DFT results

[the Wannier-Mott model (on r2SCAN's masses and permittivity)] K2ZnGeSe4 (I-4): radius of the exciton by the Wannier-Mott model = 12.2 Å, binding energy of the exciton by the Wannier-Mott model = 0.115 eV
[r2SCAN meta-GGA] ScAlSi (Cmcm): width of the hyperbolic range of photon energy = 0.00 eV, chroma C* = 4, lightness L* = 79, redness a* = -1, yellowness b* = 3, least plasma energy over polarisations = 3.18 eV
[HSE06 hybrid DFT] RbUO3Cl (C2/m): computed band gap = 3.82 eV
[r2SCAN meta-GGA] Zr2Ga3 (Fdd2): energy of formation = -0.69 eV per atom
[r2SCAN+rVV10] TiOF2 (Cc): lowest optical vibration = 98 cm⁻¹, highest vibration at Γ, with the longitudinal shift = 1019 cm⁻¹, total width of the hyperbolic ranges = 686 cm⁻¹
[HSE06 hybrid DFT] cubic perovskite SrGeO3: volume = 10.9 Å³ per atom [measured: SrGeO3 (C2/c): volume = 15.91 Å³/atom (293 K, diffraction)]
[r2SCAN+rVV10] AgSn2SbTe4 (Cmmm): net moment = 0.00 μB per atom
[r2SCAN+rVV10] K2CdSn4 (Imm2): energy of formation = -0.18 eV per atom
[r2SCAN+rVV10] CsInSCl2 (Pnma): net moment = 0.00 μB per atom
[r2SCAN meta-GGA] K2B6H6 (Fm-3m): computed band gap = 5.32 eV
[r2SCAN meta-GGA] CsAl3O5 (C2/c): computed band gap = 4.68 eV
[r2SCAN+D4] LuOI (Pmmn): volume = 25.8 Å³ per atom [measured: LuOI (P4/nmm): volume = 22.80 Å³/atom (293 K, diffraction)]
[r2SCAN, for the best-conducting or the mean polarisation] K2MgPd2 (P4/nmm): energy of the lowest plasmon for the best-conducting or the mean polarisation = 4.58 eV
[r2SCAN meta-GGA] ZrO(SO4) (P4/nmm) (remark: without LO-TO splitting): top optical phonon = 1185 cm⁻¹
[HSE06 hybrid DFT] InGaSe2 (R3m): computed band gap = 1.40 eV
[r2SCAN meta-GGA] MnSn2F6 (P1): energy of formation = -2.55 eV per atom
[r2SCAN meta-GGA] LaAgSe2 (P21/c): mean electron mass = 0.40 electron masses
[DFT (PBE)] Y5Ru2 (C2/c): energy of formation = -0.33 eV per atom [measured: formation enthalpy = -191.1 kJ/mol (powder, direct synthesis calorimetry at 1473 K)]
[r2SCAN+rVV10] SrMg2Bi2 (P-3m1): mean electron mass = 0.22 electron masses
[r2SCAN meta-GGA] LiZnAs (Pnma): density = 4.81 g/cm³, energy above competing phases = 50 meV/atom, cohesive energy = 2.54 eV/atom [measured: LiZnAs (zincblende, F-43m): density = 4.58 g/cm³]
[r2SCAN meta-GGA] CaSc2B6 (P6/mmm): width of the hyperbolic range of photon energy = 0.00 eV, chroma C* = 4, lightness L* = 67, redness a* = -3, yellowness b* = -3, least plasma energy over polarisations = 1.81 eV
[optB86b-vdW] Sb2Te3 (C2/m): density = 6.34 g/cm³, energy above competing phases = 12 meV/atom [measured: Sb2Te3 (rhombohedral, R-3m): density = 6.5 g/cm³]
[DFT (PBEsol)] ZrPt (Cmcm): density = 12.72 g/cm³, states at Fermi level = 0.40 per eV per atom
[r2SCAN meta-GGA] LiGa3O2F6 (P-3m1): volume = 11.0 Å³ per atom